First-principles data

| Crystal | Space group | System | Method | Volume [Å³ per atom] | experiment |
|---|---|---|---|---|---|
| ZrNiSi | Imma | - | HSE | 14 | - |
| Ba2Fe2Rh2SbAs3 | C2 | - | GGA-PBEsol | 21 | - |
| MgHfIrZn | F-43m | - | BLYP | 17 | - |
| LiO | P-6m2 | - | PET-OMat-S (machine-learned potential) | 9 | LiO (P63/mmc): volume 8.47 Å³/atom (diffraction) |
| HfAlSe | P4/nmm | - | r²SCAN | 19 | - |
| In4GaP4As | I-4m2 | at p = 0.5 GPa | GFN1-xTB (tight binding) | 26 | - |
| Ge2N2O | Cmc21 | - | r²SCAN | 14 | volume 13.68 Å³/atom (diffraction) |
| AgHg2GaTe4 | I-42m | (001)-plane biaxial strain: -1.2% | HSE | 33 | - |
| ReIr5 | Cmmm | -1.5% biaxial strain in the (001) plane | DFT-LDA | 14 | - |
| YCoH6 | R-3m | - | GGA-PBEsol | 7 | - |
| Cr2Mn3Al | P4/mmm | (001)-plane biaxial strain: -1.5% | GGA-PBEsol | 11 | - |
| AlBN2 | P-4m2 | - | r²SCAN | 8 | - |
| Sn6O | P-31m | - | GGA-PBEsol | 24 | - |
| Ge3C5 | P1 | - | optB88-vdW | 12 | - |
| AgAuGa2Se4 | I-4 | - | HSE | 25 | - |
| Zr2AgCu | P4/mmm | - | SOGGA | 18 | - |
| Ta3W5 | Pmm2 | - | GGA-PBEsol | 17 | - |
| InGa5BAs7 | R3m | -3% uniaxial strain along [0001] | HSE | 22 | - |
| SbInSe2Te | Cm | - | rVV10 | 29 | - |
| AlCl3 | R-3c | - | GGA-PBEsol | 20 | AlCl3 (C2/m): volume 22.09 Å³/atom (diffraction) |
| MgY2Ir2 | Immm | at 1.5 GPa | GGA-PBEsol | 20 | - |
| TaMoRuPt | Pmmm | - | BEEF-vdW | 16 | - |
| Rb6Te2SeS | P3 | - | r²SCAN | 42 | - |
| Na2Li2SnO4 | C2/m | uniaxial [100] strain of +3% | SevenNet-0 (machine-learned potential) | 13 | - |